Within LDA, titanium tantalum tungsten carbide (Ti4TaW3C4) (#8) is found to have a density of states within about 0.4 eV of the Fermi level of 0.651 states/eV per atom.
Within PBEsol, Mo4CP2 (#189) is found to have a density of states within about 0.4 eV of the Fermi level of 0.591 states/eV per atom.
Within LDA, Y3Pt4 (R-3) is found to have a density of states within about 0.4 eV of the Fermi level of 0.426 states/eV per atom.
Within rev-vdW-DF2, ordered Zr0.25Ti0.75Se2 (#115) (biaxially strained by -2% in the (100) plane) is found to have a density of states within about 0.4 eV of the Fermi level of 0.446 states/eV per atom.
WSiC2 (#156) (uniaxial strain ε = -1.5% along [11-20]) was studied in PBEsol, where its density of states within about 0.4 eV of the Fermi level equals 0.334 states/eV per atom, its energy relative to the unstrained cell equals 3.002 meV/atom and its uniaxial stress, positive in tension equals -5.575 GPa.
the Fe-Pt-Pd compound Fe7PtPd6 (#123) (biaxially strained by +1.5% in the (001) plane) was studied in PBE, where its density of states within about 0.4 eV of the Fermi level equals 0.760 states/eV per atom, its spin polarisation near the Fermi level equals -61.25 % and its largest spin moment on one atom equals 2.988 μB.
Within PBEsol, CuFeV2O7 (C2) (+2.4% biaxial strain in the (010) plane, other dimensions held) is found to have a density of states within about 0.4 eV of the Fermi level of 0.458 states/eV per atom, a spin polarisation near the Fermi level of -61.80 %, a largest spin moment on one atom of 3.817 μB, an energy relative to the unstrained cell of 9.858 meV/atom and a mean in-plane stress, positive in tension of 5.846 GPa.
the Co-Al compound Co2Al5 (#194) was studied in PBEsol, where its density of states within about 0.4 eV of the Fermi level equals 0.283 states/eV per atom.
Sn2Si4C3Ge3 (#156) was studied in r2SCAN, where its density of states within about 0.4 eV of the Fermi level equals 0.241 states/eV per atom.
Within PBE, the Sr-Pd-Cd compound Sr2Pd5Cd5 (#187) (biaxially strained by +1.2% in the (0001) plane) is found to have a density of states within about 0.4 eV of the Fermi level of 0.416 states/eV per atom, an energy relative to the unstrained cell of 1.974 meV/atom and a mean in-plane stress, positive in tension of 1.229 GPa.
palladium chromium oxide (PdCrO2) (#12) (+3% biaxial strain parallel to (001), zero out-of-plane strain) was studied in PBE, where its density of states within about 0.4 eV of the Fermi level equals 0.342 states/eV per atom, its largest spin moment on one atom equals 2.696 μB, its energy relative to the unstrained cell equals 18.35 meV/atom and its mean in-plane stress, positive in tension equals 8.473 GPa. In experiments on unstrained PdCrO2 (delafossite, R-3m), the ordered moment is 2.2 μB (single crystal, for Cr, 2 K, single-crystal neutron diffraction).
silver copper manganese arsenide (AgCuMn2As2) (#6) (uniaxial strain ε = -1.5% along [100]) was studied in PBE, where its density of states within about 0.4 eV of the Fermi level equals 0.468 states/eV per atom, its largest spin moment on one atom equals 3.379 μB, its energy relative to the unstrained cell equals 0.926 meV/atom and its uniaxial stress, positive in tension equals -0.971 GPa.
Within LDA, ScB7P8 (Imm2) is found to have a density of states within about 0.4 eV of the Fermi level of 0.227 states/eV per atom.
Within PBE, strontium zirconium zinc germanide (SrZrZn6Ge3) (#174) is found to have a density of states within about 0.4 eV of the Fermi level of 0.257 states/eV per atom.
Within optB86b-vdW, zirconium niobium nitride (ZrNbN2) (#227) is found to have a density of states within about 0.4 eV of the Fermi level of 0.364 states/eV per atom.
Within PBE+D3, the Ca-Ga compound Ca3Ga8 (#71) (biaxially strained by +2% in the (001) plane) is found to have a density of states within about 0.4 eV of the Fermi level of 0.358 states/eV per atom.
lutetium sesquicarbide (Lu2C3) (#220) (same cell size and shape as La2C3) was studied in r2SCAN, where its density of states within about 0.4 eV of the Fermi level equals 0.324 states/eV per atom.
Within PBE, Pt7Ge2Si2 (#156) is found to have a density of states within about 0.4 eV of the Fermi level of 0.260 states/eV per atom.
niobium ruthenium iridium oxide (Nb2RuIrO8) (#65) (uniaxial strain ε = +3% along [010]) was studied in PBE, where its density of states within about 0.4 eV of the Fermi level equals 0.491 states/eV per atom, its spin polarisation near the Fermi level equals -29.08 %, its largest spin moment on one atom equals 0.745 μB, its energy relative to the unstrained cell equals 10.78 meV/atom and its uniaxial stress, positive in tension equals 10.10 GPa.
TaNbO4 (Pmmm) was studied in vdW-DF-C09, where its density of states within about 0.4 eV of the Fermi level equals 0.414 states/eV per atom.
tantalum molybdenum sulfide (TaMo3S8) (#44) (uniaxial strain ε = -1% along [010]) was studied in PBE+D3(BJ), where its density of states within about 0.4 eV of the Fermi level equals 0.228 states/eV per atom, its energy relative to the unstrained cell equals 0.535 meV/atom and its uniaxial stress, positive in tension equals -0.756 GPa.
Within PBEsol, Be3MnAu3Hg (R3) (+3% biaxial strain in the (0001) plane) is found to have a density of states within about 0.4 eV of the Fermi level of 0.368 states/eV per atom, a largest spin moment on one atom of 3.719 μB and a mean in-plane stress, positive in tension of 5.225 GPa.
niobium aluminum telluride (Nb4AlTe8) (#216) (biaxially strained by +1.5% in the (111) plane) was studied in optB88-vdW, where its density of states within about 0.4 eV of the Fermi level equals 0.579 states/eV per atom, its energy relative to the unstrained cell equals 1.389 meV/atom and its mean in-plane stress, positive in tension equals 1.160 GPa.
Within PW91, Cu6TeSe5 (#156) is found to have a density of states within about 0.4 eV of the Fermi level of 0.357 states/eV per atom.